WTiSiGe3 (space group C2), (100) surface, 6.3 Å film
functional: MGGAC
work function: 4.6 eV

AlCuNi2 (space group R-3m)
functional: MACE-MPA-0 (machine-learned potential)
E_form: -0.1 eV per atom
experimental value: AlCuNi2 (alloy, Pm-3m): formation enthalpy = -0.4032 eV/atom (high-temperature direct reaction calorimetry)

Cr5Sc (space group C2/m)
functional: PBEsol
average volume per atom: 12 Å3/atom

CoGa2Ru (space group Fm-3m)
functional: r²SCAN+rVV10
N(E) within ~0.4 eV of EF: 0.435 states/eV per atom

C3Si2Ta (space group Cm), point defect V_Ta^{0} (site 1 of 2), 36 atoms/cell
functional: r2SCAN
N(E) within ~0.4 eV of EF: 0.178 states/eV per atom

In2NbS6Ta2 (space group C2), point defect V_In^{0}, 33 atoms/cell
functional: PBEsol
average outward movement of the atoms coordinating the defect site: -0.072 Å
displacement d_max of the most displaced host atom: 0.220 Å

Co2IrPt (space group P4/nmm)
functional: PBEsol
net magnetization: 0.8 μB per atom

CaLaSe2 (space group I41/amd), (001) surface, 14.8 Å film
functional: PBEsol
surface energy: 0.5 J/m2

Ga2LaPd5Y (space group P4/mmm), point defect Pd_i^{0}, 36-atom supercell, referenced to the pure elements
functional: PET-OMat-S (machine-learned potential)
E_form: 0.5 eV

CaNb2Ru3 (space group P4/mmm), W substituting for Nb, 1 in 8
functional: r2SCAN
N(E) within ~0.4 eV of EF: 0.774 states/eV per atom

Nb2Pd9Sb (space group P4/mmm)
functional: r²SCAN+rVV10+SOC
N(E) within ~0.4 eV of EF: 0.634 states/eV per atom

Cd2MgS3 (space group Cmc21)
functional: PET-OMAD-S+D3(BJ) (machine-learned potential)
average volume per atom: 23 Å3/atom